EAM (force field) gives the (100) surface plane of W-Mo compound WMo (Cmmm, orthorhombic) (9.5 Å film) a surface energy of 2.77 J/m².
PBEsol gives the (100) surface plane of PtNiSi2 (platinum nickel silicide) (Pmn21, orthorhombic) (7.0 Å film) a mean distance to the nearest neighbour of 2.303 Å, a distance between the film's outermost nuclei of 5.252 Å and a shortest distance between two atoms of 2.229 Å.
PBE predicts that Hg on the Ga site (next to 3 As and 1 Sb) in CuPt-ordered Ga2AsSb (R3m, rhombohedral) (1 in 14) (remark: doubtful) has a density of states within about 0.4 eV of the Fermi level of 0.137 states/eV per atom.
r2SCAN gives As2CrO6 (P-31m, trigonal) a net moment of 0.44 μB per atom.
PBE+D3 gives a neutral In vacancy (4-fold site) in a sheet of ZnIn2S4 (zinc indium sulfide) (28-atom cell) (remark: doubtful) a work function of 6.72 eV.
PBE+D3(BJ) predicts that BiSbSe2Te (R3m) has a bulk modulus of 40 GPa. In the lab, BiSbSe2Te (alloy, R-3m) shows a bulk modulus of 46.5 GPa (high-pressure X-ray diffraction).
HSE06@PBE predicts that Ge4SSe2Te (Pm, monoclinic) (remark: doubtful: the step to a band edge, which was taken from another method's bands, may not hold here) has a calculated widest gap near the Fermi level of 1.204 eV and a calculated gap between filled and empty levels of 1.204 eV.
HSE06@PBE predicts that alumotantite (TaAlO4) has a calculated smallest direct gap of 5.329 eV.
HSE06 gives an isolated sheet of BiSbSeTe2 an ionization potential of 5.33 eV.
PBEsol gives the (100) surface plane of Ba-Al compound BaAl4 (I4/mmm, tetragonal) (9.0 Å film) a surface energy of 0.91 J/m².
AM05 predicts that HfZrGeSiO8 (I-4) (remark: doubtful) has a hole mass (harmonic mean over directions) of 1.481 m_e.
r2SCAN gives a neutral S vacancy (4-fold site) in a sheet of TiS3 (titanium sulfide) (32-atom cell) a net spin moment of the cell of 1.992 μB and a largest spin moment on one atom of 0.286 μB.
PBEsol predicts that the (110) surface plane of galena (PbS) (6.4 Å film) has a work function of 4.37 eV. Measurements on PbS (Fm-3m) find a work function of 4.8 eV.
r2SCAN+SOC predicts that the (0001) surface of Lu (P63/mmc) (13.4 Å film) has a calculated band gap of 0.00 eV. As measured, bulk Lu (P63/mmc) has a band gap of 0 eV (a metal, no gap).
LDA predicts that WMo2Ta2HfC6 (Pm, monoclinic) (remark: doubtful: it includes the strain energy of another functional's geometry) has an energy of formation of -0.36 eV per atom.
HSE06@PBE gives the (100) surface plane of InGa2N3 (indium gallium nitride) (Cmc21, orthorhombic) (9.9 Å film) an electron affinity of 4.52 eV.